Calculated properties

## Cu3In5Sn3Sb (space group Amm2), -0.8% uniaxial strain along [010]
DFT-PBEsol results
a-axis length: 4.504 Å
b lattice parameter: 9.225 Å
unit-cell edge length c: 13.44 Å
ρ_calc: 7.392 g/cm3
mean NN distance: 2.729 Å
shortest In–neighbor distance in the first coordination shell: 2.655 Å

## caesium dichloroiodide (space group R-3m)
DFT-r2SCAN results
remark: without LO-TO splitting
ω_max(Γ): 261 cm^-1

## MnCoFe6 (space group Pmm2), at 16 GPa
DFT-r2SCAN results
DOS within ~0.2 eV of EF: 1.071 states/eV per atom

## MgCdZn2S4 (space group P3m1), +1.5% uniaxial strain along [11-20], other dimensions held
SevenNet-l3i5 (machine-learned potential) results
strain-induced change in total energy: 1.397 meV atom⁻¹
longitudinal stress in uniaxial tension (+) or compression (−): 1.314 GPa

## TiZrMoSi6 (space group P2)
DFT-r2SCAN results
ρ_calc: 5.102 g/cm3
mean NN distance: 2.555 Å
a-axis length: 4.770 Å
b lattice parameter: 6.594 Å
unit-cell edge length c: 4.786 Å
conventional unit cell angle β: 119.2 deg

## Sn2Ge3Se5 (space group C2/m)
vdW-DF results
heat of formation: -0.38 eV per atom

## NbCoPb (space group F-43m)
PET-OMAD-S (machine-learned potential) results
remark: without LO-TO splitting
ω_max(Γ): 239 cm^-1

## phosphorus triiodide (space group R-3), -1.5% uniaxial strain along [1-100]
MACE-MPA-0+D3(BJ) (machine-learned potential) results
remark: doubtful: this method may have relaxed the cell to another structure than the given one
mean atomic volume: 32.8 Å³ per atom

## NbW3S7Se (space group P3m1)
GFN1-xTB (tight binding) results
remark: without LO-TO splitting
ω_max(Γ): 443 cm^-1

## Mn2ZrTiO6 (space group R3), +1.5% biaxial strain in the (0001) plane, other dimensions held
revPBE results
remark: doubtful: it includes the strain energy of another functional's geometry
strain-induced change in total energy: -31.11 meV atom⁻¹

## In2Ga2SSe3 (space group P3m1), -2.4% biaxial strain in the (0001) plane
PBE+D3(BJ) results
(0001) out-of-plane strain: 1.369 %

## GeHf5N8 (space group Pm)
PET-OMat-S+D3(BJ) (machine-learned potential) results
K0: 138 GPa

## La2Al3In (space group Pmm2)
DFT-PBEsol results
DOS within ~0.2 eV of EF: 0.537 states/eV per atom

## AuZn2 (space group I4/mmm), +1.5% uniaxial strain along [110]
DFT-PBEsol results
DOS within ~0.2 eV of EF: 0.264 states/eV per atom
average Fermi velocity: 11.93 10⁵ m/s
longitudinal stress in uniaxial tension (+) or compression (−): 1.545 GPa

## In4PSb3 (space group Pmm2)
DFT-PBEsol results
a-axis length: 4.502 Å
b lattice parameter: 9.026 Å
unit-cell edge length c: 6.328 Å
ρ_calc: 5.525 g/cm3
mean NN distance: 2.690 Å
shortest Sb–neighbor distance in the first coordination shell: 2.792 Å

## ScBN2 (space group P-6m2)
rev-vdW-DF2 results
ρ_calc: 2.292 g/cm3
mean NN distance: 1.828 Å
a-axis length: 3.165 Å
unit-cell edge length c: 6.993 Å
mean distance d_avg of the 3 nearest atoms from the Sc site: 1.828 Å

## InBNP (space group P3m1)
PBE+D3 results
remark: without LO-TO splitting
ω_max(Γ): 915 cm^-1

## InScN2 (space group Pna2_1)
DFT-PBEsol results
remark: doubtful
hole conductivity effective mass (directional harmonic mean): 4.103 m_0

## palladium
DFT-PBE results
mean atomic volume: 15.3 Å³ per atom
lab value: volume 14.75 Å³/atom (diffraction)

## W2Se3Te (space group Imm2), -1.5% biaxial strain in the (010) plane
optB88-vdW results
theoretical direct gap Eg,dir: 0.903 eV

## CaPbSe2 (space group R-3m)
MACE-MPA-0 (machine-learned potential) results
K0: 44 GPa

## CdHg4S5 (space group I-4m2)
rev-vdW-DF2 results
K0: 54 GPa

## NbW2MoS8 (space group P3m1), +1% biaxial strain in the (0001) plane
PBE+D3(BJ) results
a-axis length: 3.219 Å
unit-cell edge length c: 23.97 Å
ρ_calc: 6.278 g/cm3
mean NN distance: 2.426 Å
shortest S–neighbor distance in the first coordination shell: 2.414 Å
longest S bond length in the first coordination shell: 2.448 Å

## calcium nitride hydride (space group P-6m2), at 6 GPa
MACE-MPA-0 (machine-learned potential) results
mean atomic volume: 16.3 Å³ per atom
lab value: Ca2NH (Fd-3m) at ambient pressure: volume 16.28 Å³/atom (293 K, diffraction)